DFT results

Co<sub>2</sub>Pt<sub>2</sub>NiAl, (010) film, about 7 Å thick (on the ordered crystal's own axes) by DFT (r2SCAN) → density of states within about 0.2 eV of the Fermi energy 0.696 states/eV per atom, spin polarisation of the electronic states near the Fermi level -43.38 %, largest local spin magnetic moment μ<sub>spin</sub> 2.082 μB
Ta4InC2P in P-6m2, neutral Ta vacancy (site 2 of 2), 32-atom cell by WC → density of states within about 0.4 eV of the Fermi energy 0.343 states/eV per atom
BiNbO4 in C2/c by DFT (PBEsol) → cell volume per atom 13.0 Å³/atom [experiment: BiNbO4 (P-1): volume = 13.55 Å³/atom (diffraction)]
ScMnPt2 in I4/mmm, (100) surface, 4.1 Å film by vdW-DF → density of states within about 0.2 eV of the Fermi energy 0.586 states/eV per atom, spin polarisation of the electronic states near the Fermi level -24.07 %, largest local spin magnetic moment μ<sub>spin</sub> 4.342 μB
YScCu<sub>2</sub> in No. 123 by PET-OMat-S (machine-learned potential) → lowest optical-branch frequency at the BZ center (negative for an imaginary mode) 100.9 1/cm
Y3AuZn2 in P4/mmm, neutral Au vacancy, 24-atom cell, from the pure elements by PET-OMat-S (machine-learned potential) → formation energy 2.28 eV
Ca<sub>6</sub>Ag<sub>16</sub>N in No. 229, neutral C interstitial defect, 46-atom cell by DFT (PBEsol) → density of states within about 0.4 eV of the Fermi energy 0.383 states/eV per atom
Hf<sub>2</sub>PtSi<sub>2</sub> in No. 127, (100) face, 6.3 Å film by DFT (r2SCAN) → ionization energy 3.94 eV
In<sub>2</sub>BiSbO<sub>8</sub> in No. 71 by rSCAN (remark: doubtful: the gap is so narrow that the bands may be inverted) → directionally averaged hole effective mass (harmonic mean) 1.541 mₑ
WVS3Te in P3m1, neutral S-on-Te antisite (next to 3 W), 36-atom cell by rVV10 → density of states within about 0.4 eV of the Fermi energy 0.317 states/eV per atom, spin polarisation of the electronic states near the Fermi level -32.36 %, total spin magnetic moment of the cell 5.027 μB, largest local spin magnetic moment μ<sub>spin</sub> 0.777 μB
MgHf2Ni4Al in P-3m1, (10-10) surface, 10.7 Å film by r2SCAN+rVV10 → density of states within about 0.2 eV of the Fermi energy 0.549 states/eV per atom
KInGe<sub>2</sub>O<sub>6</sub> in No. 15, (001) face, 10.9 Å film by hybrid DFT (HSE06) → electron affinity (EA) 3.86 eV
tetragonal SrHfO3 in I4/mcm, Zr substituting for Sr, 1 in 8 by r2SCAN+rVV10 → total spin magnetic moment of the cell 2 μB, largest local spin magnetic moment μ<sub>spin</sub> 0.918 μB
MgZrO<sub>3</sub> in No. 148, (0001) face, 9.4 Å film by hybrid DFT (HSE06) → mean distance to the closest neighbouring atom 1.955 angstrom, film thickness (nucleus to nucleus) 7.961 angstrom, minimum interatomic distance 1.877 angstrom
La2Rh2Zn in C2/c, (001) surface, 11.5 Å film by DFT (r2SCAN) → density of states within about 0.2 eV of the Fermi energy 0.596 states/eV per atom
NpOSe in P4/nmm, S substituting for Se, 1 in 8 by DFT (PBEsol) → substitution energy -0.23 eV